DFT results

Al2In3N6Sc (space group Cm, monoclinic) | PBEsol0 | calculated bandgap 2.98 eV
C2MnO6 (space group P2_1/c, monoclinic), freestanding sheet, N = 2 layers | LDA+U | calculated bandgap 1.50 eV
zinc-blende InP (space group F-43m), (110) surface, 12.6 Å film | r2SCAN meta-GGA | calculated bandgap 1.33 eV; vs measured: bulk InP (zinc blende, F-43m): band gap = 1.34 eV (300 K)
Al2As3Ga (space group P3m1, trigonal), (11-20)-oriented surface, slab thickness = 8.0 Å | HSE06@PBE | calculated bandgap 1.71 eV
CoGa2Ru (space group P4/mmm, tetragonal), (110)-oriented surface, slab thickness = 8.2 Å | r2SCAN meta-GGA | calculated bandgap 0.00 eV
MoSi6W2, slab cut parallel to the (001) plane, t_film ≈ 10 Å, surface ∥ parent {100}_tet, Hf replacing the outermost W | DFT (PBEsol) | calculated bandgap 0.00 eV
BaO10Pb3S2 (space group Cm, monoclinic) | DFT (PBE) | calculated bandgap 3.52 eV
LiNiO6I (space group P312), (11-20) surface, 5.0 Å film | vdW-DF2 | calculated bandgap 0.00 eV
Si2Zr, slab cut parallel to the (001) plane, approximately 9 Å thick, with Ta on the outermost Zr sites | DFT (PBEsol) | calculated bandgap 0.00 eV
CsK (space group Pm-3m) | DFT-LDA | calculated bandgap 0.00 eV
monoclinic ZrO2 (space group P21/c) | DFT (PBE) | calculated bandgap 3.66 eV; vs measured: band gap = 5.3 eV
Ge3Si2Sn (space group Cm, monoclinic), (010)-oriented surface, 8.1 Å slab, dangling bonds saturated with H | DFT (PBE) | calculated bandgap 1.17 eV